r²SCAN gives LiZnSCl (space group R3m) a bulk modulus of 47 GPa.

r2SCAN with the coupling to phonons gives LiMg3Ti2B12 (space group P6mm) (spin-orbit: if heavy) a Sommerfeld coefficient γ in r2SCAN, with any correction for spin-orbit coupling of 9.34 mJ/(mol K²).

r²SCAN predicts that Mg₃NbNi₈Ga₃Ge (space group Pm3̄m) has a volume of 12.7 Å³/atom.

r²SCAN gives the (101) surface of Ta2W3Si10 (space group C2/m) a surface energy of 2.33 J/m2.

r2SCAN+D4 predicts that Th₂PN₂H (space group Cmcm) has a volume of 17.0 Å³/atom.

r2SCAN+U predicts that brownmillerite-type La₂Co₂O₅ (temperature: 300) has a share of the heat-carrying phonons' scattering that is by four-phonon collisions at 300 K by the Boltzmann equation in r2SCAN+U of 8.4 % and a free path beyond which half of the heat is carried at 300 K by the Boltzmann equation in r2SCAN+U of 12.1 nm.

r²SCAN gives V2MoN3 (space group P-62m) a volume of 9.0 Å³/atom.

r2SCAN+rVV10 predicts that Ag₃Ru₄Te₈SBr (space group P2₁) has an energy of formation of -0.33 eV/atom.

r2SCAN+rVV10 predicts that chalcopyrite MgSiN₂ (space group I4̄2d) has a density of 3.18 g/cm³, an energy above competing phases of 32 meV/atom and a cohesive energy of 5.45 eV/atom. In the lab, MgSiN2 (Pna21) shows a density of 3.12 g/cm³ (X-ray density, X-ray powder diffraction).

r²SCAN gives Zr₂Si₃ (space group I4̄m2) a calculated band gap of 0.00 eV.

r²SCAN gives a (131)-oriented surface of Ta₃SiC (space group Cmcm) a surface energy of 2.46 J/m2.

r²SCAN predicts that ZnSb₃O₈ (space group Immm) has a net moment of 0.00 μB/atom.

HSE06+D3 gives GaP a volume of 19.7 Å³/atom. In experiments on GaP (F-43m), the volume is 20.24 Å³/atom (diffraction).

r²SCAN gives cubic ScH₃ an energy of formation of -0.49 eV/atom.

the Boltzmann equation for a metal (r2SCAN, scaled by Ziman's formula, with PBEsol's spin-orbit correction) gives Zr₂TlC (space group R3̄m) (spin-orbit: if heavy) a phonon-limited resistivity at 77 K by Ziman's formula in r2SCAN, with any correction for spin-orbit coupling of 2.44 μΩ cm.

r²SCAN gives Ag₂MgSnSe₄ (space group I4̄) a density of 5.11 g/cm³, an energy above competing phases of -6 meV/atom and a cohesive energy of 3.20 eV/atom.